[DFT (LDA)] CrN (space group I4/mmm), +1% biaxial strain in the (001) plane, other dimensions held (remark: doubtful): electronic DOS in a window of about ±0.4 eV centered on the Fermi energy = 0.718 states/eV per atom
[DFT (PBEsol)] SnGe3O8 (space group Immm): hole effective mass (harmonic mean over directions) = 1.313 m0
[MS2] lanthanum vanadite (LaVO3) (space group No. 221): magnetization M = 0.40 Bohr magnetons per atom
[PBE+D3(BJ)] Hf2TaS5Se (space group No. 8): smallest first-neighbour distance of tantalum = 2.461 angstrom, distance from Ta to its farthest first-shell neighbor = 2.590 angstrom
[DFT (r2SCAN)] Ga2In3N4As (space group No. 44): crystal density = 6.465 g/cc, mean nearest-neighbor separation = 2.129 angstrom, a-axis lattice constant = 3.517 angstrom, b-axis lattice constant = 3.529 angstrom, c = 25.46 angstrom, average first-shell bond length around the In site = 2.170 angstrom
[DFT (PBEsol)] Pt5InP (space group No. 123), +1.5% biaxial strain parallel to (001), zero out-of-plane strain: mean nearest-neighbor separation = 2.565 angstrom, smallest first-neighbour distance of indium = 2.835 angstrom, distance from In to its farthest first-shell neighbor = 2.880 angstrom
[revPBE] Al2Ru (space group No. 164): electronic DOS in a window of about ±0.2 eV centered on the Fermi energy = 0.630 states/eV per atom, Fermi velocity averaged over the Fermi surface = 4.931 10⁵ m/s
[DFT (PBEsol)] Rb4CrPtF12 (space group No. 166): magnetization M = 0.11 Bohr magnetons per atom
[DFT (r2SCAN)] rubidium fluoride (RbF) (space group No. 216): ΔEf = -2.77 eV per atom; vs experiment: RbF (Fm-3m): formation enthalpy -131.8 kcal/mol (298 K)
[LAK] Hf3Nb5N8 (space group No. 42) (remark: doubtful: it includes the strain energy of another functional's geometry): ΔEf = -1.40 eV per atom
[DFT (PBE)] AlSc3O6 (space group No. 146) (remark: doubtful): hole effective mass (harmonic mean over directions) = 1.367 m0
[GFN1-xTB (tight binding)] zinc-blende gallium arsenide: average volume per atom = 24.1 Å³/atom; vs experiment: volume 22.59 Å³/atom (diffraction)
[DFT (PBEsol)] NbHfGa6 (space group No. 12), in the NbVGa6 lattice: calculated energy gap = 0.00 eV
[PET-OMat-S (machine-learned potential)] ordered Ta0.5Nb0.5C (space group No. 8): average volume per atom = 11.3 Å³/atom
[r²SCAN+rVV10] Ba2SrTi3O9 (space group No. 6), +2.4% (001) biaxial strain: CBM effective mass = 0.69 m0
[r²SCAN+D3(BJ)] Sn6PbSi3 (space group No. 8), uniaxial strain ∥ [100]: -3%: electronic DOS in a window of about ±0.2 eV centered on the Fermi energy = 0.025 states/eV per atom
[DFT (PBE)] Mn2OSe (space group No. 187), at 6 GPa (remark: doubtful): electronic DOS in a window of about ±0.4 eV centered on the Fermi energy = 0.479 states/eV per atom, spin polarization near EF = 29.08 %, highest spin moment of any atom = 4.441 μ_B
[DFT (r2SCAN)] Ta3Ti3C4 (space group No. 156) (remark: doubtful: it includes the strain energy of another functional's geometry): ΔEf = -0.67 eV per atom
[DFT (LDA)] MnB4 (space group Immm), spins alternating (110) planes: average volume per atom = 7.0 Å³/atom; vs experiment: MnB4 (C2/m): volume 7.33 Å³/atom (diffraction)
[GFN1-xTB (tight binding)] W3ZrS4Se4 (space group P-6m2), +1.2% biaxial strain in the (0001) plane (remark: doubtful: it relaxed to a cell whose proportions differ from the given one's by over 8%): average volume per atom = 19.4 Å³/atom
[PET-OMat-S (machine-learned potential)] Ti8C5 (space group No. 166), -1.2% (0001) biaxial strain: energy difference ΔE with respect to the unstrained lattice = 4.468 meV/atom, half-trace of the in-plane stress tensor (compression negative) = -4.896 GPa
[DFT (PBE)] Au3Ag2Sn (space group No. 12), -0.5% (001) biaxial strain: electronic DOS in a window of about ±0.2 eV centered on the Fermi energy = 0.230 states/eV per atom
[Stillinger-Weber (force field)] ordered Hg0.5Zn0.5Te (space group No. 160): average volume per atom = 30.9 Å³/atom
[PBE0@PBE] 4H-SiC (space group P63mc): calculated min. direct gap = 5.081 eV; vs experiment: SiC (3C, F-43m): smallest direct gap 6.0 eV (298 K)